With r2SCAN0, we obtain for LaLuCl6 in P312 a magnetization M of 0.00 Bohr magnetons per atom. Measurements on AgCuS (room-temperature orthorhombic (beta), Cmc21) find a band gap of 0.9 eV (optical diffuse reflectance). With HSE06 hybrid DFT, we obtain for AgCuS in Cmcm, orthorhombic a calculated minimum vertical gap between the valence and conduction bands of 1.11 eV. Calculations on Sc2CrTaN4 in P63/mmc, hexagonal with r2SCAN meta-GGA yield a magnetization M of 0.00 Bohr magnetons per atom. Calculations on PbLu2TiO6 in P21/m with HSE06 hybrid DFT yield a calculated E_g of 3.58 eV. With r2SCAN+U, we obtain for Na3Ni3PtO8 in P-1, triclinic (remark: the magnetic order is undecided) a magnetization M of 0.20 Bohr magnetons per atom. When FeNbO4 (P2/c) is measured, the volume is 10.82 Å³/atom (diffraction). Calculations on FeNbO4 in Pnc2 with r2SCAN+rVV10 yield an average volume per atom of 10.8 A^3/atom. With r2SCAN meta-GGA, we obtain for ScNiGe in P63/mmc, hexagonal an average volume per atom of 15.4 A^3/atom. With DFT (PBE), we obtain for KO in Cmce, orthorhombic a calculated minimum vertical gap between the valence and conduction bands of 2.45 eV. With r2SCAN meta-GGA, we obtain for HfCo2PH in Cmcm a bulk modulus of 227 GPa. Calculations on Y3Fe2Al3O12 garnet with r2SCAN+U yield a density of 4.77 g/cm^3 and a formation energy ΔE_cp relative to the most competing phases of 5 meV atom⁻¹. Experiment gives SrMoO4 (I41/a) a formation enthalpy of -370.3 kcal/mol (298 K). Calculations on SrMoO4 in P4/nbm, tetragonal with r2SCAN meta-GGA yield a ΔH_f of -2.73 eV atom⁻¹. Experiment gives Mg2NiH4 (C2/c) a density of 2.685 g/cm³. With r2SCAN meta-GGA, we obtain for Mg2NiH4 in I-42m, tetragonal a density of 2.68 g/cm^3, a formation energy ΔE_cp relative to the most competing phases of 41 meV atom⁻¹ and a cohesive energy per atom of 2.74 eV atom⁻¹. Calculations on O3-LiFeO2 with r2SCAN meta-GGA yield a magnetization M of 0.00 Bohr magnetons per atom. With spin-polarised G0W0@HSE06, we obtain for MnPdF4 in Cmmm, orthorhombic (start: HSE06) an onset of empty d states above E_C in HSE06-based G0W0 of 0.00 eV. Calculations on La4Co2O9 in C2, monoclinic with r2SCAN+U yield a ΔH_f of -2.88 eV atom⁻¹. With r2SCAN+rVV10, we obtain for BaBiO2Br in Cmmm, orthorhombic a magnetization M of 0.00 Bohr magnetons per atom. Calculations on AgAlCl4 in I-4 with r2SCAN meta-GGA yield a r2SCAN high-frequency relative permittivity of 2.79. Measurements on Gd (P63/mmc) find a saturation moment per atom of 7.55 μB (magnetization). Calculations on Gd in P6/mmm, hexagonal with DFT (PBE) yield a magnetization M of 0.00 Bohr magnetons per atom. With r2SCAN+rVV10, we obtain for LiBeN in Pmn21 a shear modulus of 86 GPa and a Young's modulus E of 206 GPa. With HSE06 hybrid DFT, we obtain for Ba4Sr2Ta2O11 in P1, triclinic a calculated minimum vertical gap between the valence and conduction bands of 5.15 eV, a density of 6.62 g/cm^3 and a formation energy ΔE_cp relative to the most competing phases of -8 meV atom⁻¹. With r2SCAN meta-GGA, we obtain for Ni3Fe3O8 in Imm2, orthorhombic a largest atom-resolved magnetic moment of 3.79 μ_B, a volume magnetization μ_0M of 0.49 T and an energy gain of the FM state over the most stable alternative spin configuration of -259 meV per magnetic atom. Calculations on cubic perovskite TlMnCl3 in Pm-3m, cubic with HSE06+D3 yield an average volume per atom of 25.7 A^3/atom. Calculations on MnCrO4 in Cmcm, orthorhombic with spin-polarised G0W0@r2SCAN (with PBE+U's spin-orbit coupling added) yield an energy separation between spin-up and spin-down conduction band minima from single-shot GW on r2SCAN with SOC of 0.33 eV, an E_g (r²SCAN+G₀W₀+SOC) of 1.40 eV and a r2SCAN+G0W0+SOC separation between the conduction band edge and the lowest unoccupied d state of 0.00 eV. With DFT-LDA, we obtain for MgGaBO4 in I-4, tetragonal (compare: elements) a volume in the local-density approximation of 10.24 A^3/atom and a LDA-calculated formation enthalpy ΔH_f at 0 K of -2.646 eV atom⁻¹. Calculations on Ba2TiReO6 in Cmcm, orthorhombic with r2SCAN+U yield a density of 7.75 g/cm^3 and a formation energy ΔE_cp relative to the most competing phases of 2 meV atom⁻¹. Calculations on LiLu5Ti2O12 in P-1, triclinic with r2SCANh yield a ΔH_f of -3.59 eV atom⁻¹. With r2SCAN meta-GGA, we obtain for ScOsO4 in P2/c, monoclinic a ΔH_f of -2.23 eV atom⁻¹. Calculations on CrPtAu in P4mm with DFT (PBE) yield a largest atom-resolved magnetic moment of 3.03 μ_B, a volume magnetization μ_0M of 0.00 T, an absolute value of the spin polarization at E_F of 0.0 % and an energy gain of the FM state over the most stable alternative spin configuration of -425 meV per magnetic atom. With r2SCAN+U, we obtain for ZnMnO2 in P41212, tetragonal a magnetization M of 0.00 Bohr magnetons per atom. Calculations on LiSbS2 in Pnma (gap: HSE06, wavelength: 589, thickness: 500) with r2SCAN+D4 with independent particles and HSE06's gap, at 589 nm yield a refractive index at 589 nm of 3.05 and a birefringence at 589 nm of 0.325. With DFT (PBE), we obtain for Li8SnAs in R-3m, rhombohedral a density of 2.41 g/cm^3, a cohesive energy per atom of 2.33 eV atom⁻¹ and a D(E_F) of 0.17 per eV per atom. With HSE06 hybrid DFT, we obtain for BaNiF4 in Cmc21 a calculated E_g of 6.18 eV.